formula  space group  case  method  average volume per atom [Å³/atom]  experiment
Ge4 Si7 Sn1  Cm  uniaxial strain ε = +2.25% along [010]  r2SCAN meta-GGA  22  -
Ga-I  -  biaxial ε∥ = -1.5%, (001) plane  BLYP  22  unstrained Ga (Cmce): volume = 19.59 Å³/atom (diffraction)
Br4 K2 Pd1  P4/mmm  -  r2SCAN meta-GGA  34  volume = 33.79 Å³/atom (diffraction)
ordered Ta0.5Nb0.5O2  Cmmm  -  MACE-MPA-0 (machine-learned potential)  12  -
ordered MoS0.5SeTe0.5  P3m1  biaxial ε∥ = -1.5%, (0001) plane  PBE+D3(BJ)  20  -
Pb3SeTe2  P-3m1  at 1 GPa  GGA-PBE  33  -
C2 Ge3  Imm2  -  DFT-LDA  13  -
FeAl2O4 spinel  -  -  CHGNet 0.3.0 (machine-learned potential)  10  volume = 9.69 Å³/atom (diffraction)
ordered InTe0.5Se0.5  P4/mmm  -  TPSS  26  -
Zn2SeTe  P3m1  -  Stillinger-Weber (force field)  26  -
Ge5 Si1  P3m1  biaxial ε∥ = +0.75%, (11-20) plane  GGA-PBEsol  23  -
S3 Zr1  P2_1/m  -  r2SCAN+D3(BJ)  21  -
ZnO  F-43m  -4.5% biaxial strain in the (110) plane  GGA-PBEsol  11  unstrained ZnO (P63mc): volume = 11.80 Å³/atom (diffraction)
ordered Mg0.25Hg0.75Te  Pm  -  r2SCAN meta-GGA  35  -
ordered AgTa0.5Nb0.5O3  R3  biaxial ε∥ = +1%, (11-20) plane  PET-OMAD-S+D3(BJ) (machine-learned potential)  12  -
Ga2S2Te  I41md  +1.6% biaxial strain in the (001) plane  GGA-PBEsol  26  -
As2 Cs1 F12 Tl1  P-1  biaxial ε∥ = -1.2%, (001) plane  PET-MAD-S 1.6 (machine-learned potential)  16  -
CsCl-type RuAl  -  uniaxial strain ε = +2.4% along [110]  r2SCAN meta-GGA  13  unstrained RuAl (Pm-3m): volume = 13.39 Å³/atom (diffraction)
ordered PbGe0.5Si2.5  Cm  uniaxial strain ε = -3% along [010]  r2SCAN meta-GGA  24  -
O5 Ti1 W1  Pmn2_1  biaxial ε∥ = -0.5%, (001) plane  GGA-PBEsol  13  -
HfZr2NbO8  P-4m2  -  GGA-PBEsol  11  -
Ga4 Ta3 Zr3  Amm2  biaxial ε∥ = -1.6%, (001) plane  GGA-PBE  18  -
Mg1 O6 Sn5  P4mm  at p = 8 GPa  PBE+D3(BJ)  15  -
ScTaO4  P-4m2  -  GGA-PBE  11  -
Re1 S1 Te3 V1  P3m1  at p = 2 GPa  r2SCAN+D3(BJ)  22  -
Nb2 Ni1 O6  P4_2/mnm  -  SevenNet-l3i5 (machine-learned potential)  12  Nb2 Ni1 O6 (Pbcn): volume = 11.09 Å³/atom (diffraction)
ordered InP0.25As0.5Sb0.25  Amm2  -  GGA-PBEsol  29  -
As2 In6 P3 Sb1  P-4m2  at p = 2 GPa  PET-OMAD-S (machine-learned potential)  27  -
tetragonal CsO2  I4/mmm  -2.4% biaxial strain in the (001) plane  GGA-PBEsol  21  unstrained CsO2 (I4/mmm): volume = 24.55 Å³/atom (diffraction)
Nb3Ir  Pm-3n  -  r2SCAN meta-GGA  17  volume = 16.89 Å³/atom (diffraction)
Cd1 Se1 Te2 Zn2  Cm  biaxial ε∥ = +2.4%, (010) plane  PET-OMat-S (machine-learned potential)  30  -
Ir1 Pt1 Si4  P4/mmm  -  GGA-PBE  16  -